Simulation summary

compound, space group, functional, result, lab value
half-Heusler RuZrTe, -, r2SCAN, calculated density 8.53 g/cm^3; E_hull (compound itself excluded from the hull) -53 meV per atom; cohesive energy E_c 5.58 eV per atom, -
chalcopyrite AlAgTe₂, -, r2SCAN, volume 30.7 A^3/atom, volume 29.31 Å³/atom (diffraction)
AlInCu₄Mn₂, "R3̄m, #166", r2SCAN, √⟨v_F²⟩ 8.78 10⁵ m/s; difference in squared plasma frequency (majority spin minus minority spin) 25.8 eV², -
Al₃Ge₅Si₂As₂, "P4̄m2, #115", r2SCAN, formation enthalpy -0.17 eV per atom, -
PdNa₂Cl₄, "C2/m, #12", r2SCAN+rVV10, formation enthalpy -1.51 eV per atom, -
HfInCl₄F, "C2/m, #12", r2SCAN+rVV10, calculated density 4.33 g/cm^3; E_hull (compound itself excluded from the hull) 25 meV per atom; cohesive energy E_c 4.41 eV per atom, -
PtK₂F₆, "P3̄m1, #164", HSE06, calculated E_g (direct) 4.87 eV, -
PdCs₂P₂, "Cmcm, #63", r2SCAN+rVV10, calculated density 4.62 g/cm^3; cohesive energy E_c 3.04 eV per atom; N(E_F) 0.132 per eV per atom, -
Ge₂ICl₃, "Cm, #8", r2SCAN+rVV10, calculated bandgap 1.11 eV, -
Hg₅O, "R3̄m, #166", r2SCAN+rVV10, hyperbolic window width ΔE 0.54 eV; C* 11; lightness L* 76; color coordinate a* -6; CIELAB yellow-blue coordinate b* -9; minimum plasma energy over polarizations 4.59 eV, -
Li₉B₃Sb₂, "C2/m, #12", r2SCAN, calculated bandgap 0.00 eV, -
2H-WTe₂, -, r2SCAN+D4, volume 25.9 A^3/atom, -
Hf3Mo3BeAs2, P-62m, "r2SCAN, from the Fermi surface", ⟨ħω_p⟩ 2.39 eV, -
NbS2Cl2, C2/m, r2SCAN, high-frequency dielectric constant 5.14, -
Hf2SnN MAX phase, P63/mmc, r2SCAN+rVV10, calculated density 12.36 g/cm^3; E_hull (compound itself excluded from the hull) 66 meV per atom; cohesive energy E_c 6.57 eV per atom; N(E_F) 0.36 per eV per atom, -
AlAgLi₂, "F4̄3m, #216", PBEsol with the coupling to phonons, Sommerfeld coefficient 4.07 mJ/(mol K²), -
GaInLi₂, "F4̄3m, #216", "r2SCAN, from the optical spectrum", plasma frequency of the Drude term 2.73 eV, -
Ba₂Se₃S, "Fmm2, #42", r2SCAN+rVV10, formation enthalpy -1.63 eV per atom, -
Zn₂CuCa₂P₃, "P6₃/mmc, #194", r2SCAN, magnetic moment 0.00 μB per atom, -
NaIOF2, Cmc21, r2SCAN, ε_s 8.6, -
Tl₂Te₃, "C2/c, #15", r2SCAN+rVV10, magnetic moment 0.00 μB per atom, -
ScRbO₂, "P6₃/mmc, #194", r2SCAN, clamped-ion dielectric constant ε_∞ for polaron modeling 3.76; static dielectric constant used in the polaron calculation 16.7, -
Sr₂P₂F₁₃Cl, "C2, #5", r2SCAN, calculated density 3.30 g/cm^3; cohesive energy E_c 4.47 eV per atom, -
Zn₂Ba₂As₂O, "P4̄m2, #115", r2SCAN, volume 23.6 A^3/atom, -